First-principles data

Calculations on ScTa₆Nb₂ (#164) (+2% axial strain along [112̄0] at fixed cross-section) with r²SCAN yield a DOS within ~0.2 eV of EF of 1.134 states/eV per atom, a strain energy of 4.976 meV atom⁻¹ and a uniaxial stress (+ tensile, − compressive) of 4.562 GPa.
With PET-OMat-S (machine-learned potential), we obtain for FeRhNi₂ (#123) a polycrystalline shear modulus in the Voigt-Reuss-Hill approximation of 89.06 GPa, an E_VRH of 228.1 GPa, a C11 of 240.1 GPa, a C12 of 154.8 GPa, a C13 of 130.7 GPa and a C33 of 246.4 GPa.
Calculations on In₂SnF₆ (#225) with HSE06@PBE yield a calculated band-gap energy of 4.10 eV.
With GLLB-SC, we obtain for wolframite-type zinc tungsten oxide (at 20 GPa) a calculated band-gap energy of 4.75 eV.
With r²SCAN, we obtain for Y2AuPt3 (P4mm) an atomic volume of 19.7 Å^3/atom.
Calculations on Sn₄S₃Se (#38) (at 1.5 GPa) with PBE0 yield a calculated band-gap energy of 1.02 eV. As measured, SnS0.75Se0.25 (alloy, orthorhombic, Pnma) has a smallest direct gap of 1.2 eV (film, UV-Vis transmission).
Calculations on CsCl-type cobalt monosilicide (-3% equibiaxial strain in (001)) with DFT-LDA yield a DOS within ~0.2 eV of EF of 0.739 states/eV per atom, a ⟨vF⟩ of 3.143 10⁵ m/s, a spin polarization P close to the Fermi level of -17.67 % and a max. atomic spin moment ms of 0.336 μ_B.
With PET-OMat-S (machine-learned potential), we obtain for Ag₄InGa₅ (#8) a lowest zone-center optical phonon frequency (negative if imaginary) of 20.58 cm⁻¹.
Calculations on Ag₄Au₄Al (#8) (-1% equibiaxial strain in (001)) with EAM (force field) yield a strain energy of 1.002 meV atom⁻¹ and an average of the two in-plane principal stresses (tension taken as positive) of -0.979 GPa.
With optB88-vdW, we obtain for CaMgSb (#139) (-3% strain applied along the [001] axis) a DOS within ~0.2 eV of EF of 0.231 states/eV per atom.
Calculations on ZrCoNi (#63) (lattice parameters set to TaCoNi values) with r²SCAN yield a Debye temperature from elastic constants of 405.3 K.
With r²SCAN, we obtain for Ti₆CoAu (#139) a formation energy of -0.14 eV atom⁻¹.
Calculations on Lu3NbO7 (Cmcm) with GGA-PBEsol yield a formation energy of -3.33 eV atom⁻¹.
Calculations on Cs₂In₃I₂Br₃ (#12) with r²SCAN yield a hole eff. mass (directional harmonic avg.) of 0.897 m_0.
With r²SCAN+rVV10, we obtain for Ga₄AlP₂As₃ (#44) an atomic volume of 21.6 Å^3/atom.
With r²SCAN, we obtain for CoRh3Bi4P4 (P1) (-2% biaxial strain in the (100) plane) (remark: doubtful: the average over energy may be far from the value at the Fermi level itself, and can even change the other way) a DOS within ~0.4 eV of EF of 0.193 states/eV per atom.